OFR2 run on MgGeO3 [P21/m, No. 11], external pressure of 1 GPa finished: electron effective mass = 0.37 m_0
DFT-LDA run on BClBrI [P21/m, No. 11], +0.5% (010) biaxial strain finished: calculated smallest valence-to-conduction band gap at the same k-point = 3.417 eV
DFT (PBEsol) run on L10 CoPt [P4/mmm, No. 123], -2.25% biaxial strain parallel to (001), zero out-of-plane strain finished: average nearest-neighbor distance = 2.594 angstrom, shortest Pt–neighbor distance in the first coordination shell = 2.594 angstrom, distance from Pt to its farthest first-shell neighbor = 2.595 angstrom
r2SCAN meta-GGA run on MgCu4P2 [R-3m, No. 166], uniaxially strained by -2% along [11-20] finished: c-axis lattice parameter = 21.10 angstrom, density = 5.930 g/cm^3, average nearest-neighbor distance = 2.382 angstrom, shortest Mg–neighbor distance in the first coordination shell = 2.811 angstrom, distance from Mg to its farthest first-shell neighbor = 3.046 angstrom, average transverse strain = 0.968 %
DFT (PBEsol) run on NbCo2NiSi5 [P3m1], on the lattice of HfCo2NiSi5 finished: DOS within ~0.2 eV of EF = 0.256 states/eV per atom
PET-OMat-S (machine-learned potential) run on LiFeSe2 [R-3m, No. 166] finished: ΔHf = -0.5 eV atom⁻¹
WC run on PbPtO4 [P2/m, No. 10] finished: average volume per atom = 12 Å³ per atom
DFT-LDA run on KTlBiH [P3m1, No. 156] finished: G_Hill = 12.79 GPa, Hill-averaged Young's modulus = 32.12 GPa, c11 = 61.56 GPa, c12 = 22.83 GPa, c13 = 12.96 GPa
HSE06+D3 run on C6H4Br2S [P21/c] finished: cell length a = 9.714 angstrom, lattice parameter b = 7.396 angstrom, c-axis lattice parameter = 11.57 angstrom, density = 2.279 g/cm^3, average nearest-neighbor distance = 1.294 angstrom, lattice angle β of the conventional cell = 110.1 degrees [experiment: a = 9.684, b = 7.238, c = 11.484 Å (single crystal, 173 K, single-crystal X-ray diffraction, on the paper's own axes)]
r2SCAN meta-GGA run on NbNi3 [R-3m, No. 166] finished: density = 9.252 g/cm^3, average nearest-neighbor distance = 2.511 angstrom, cell length a = 5.094 angstrom, c-axis lattice parameter = 19.33 angstrom, d_min(Ni–any atom) = 2.473 angstrom
DFT (PBEsol) run on NaFeClBr3 [P1, No. 1], same cell size and shape as AgFeClBr3 finished: net magnetic moment μ = 0.0 μ_B/atom
r2SCAN meta-GGA run on CGe13Si2 [P3m1, No. 156] finished: average volume per atom = 21 Å³ per atom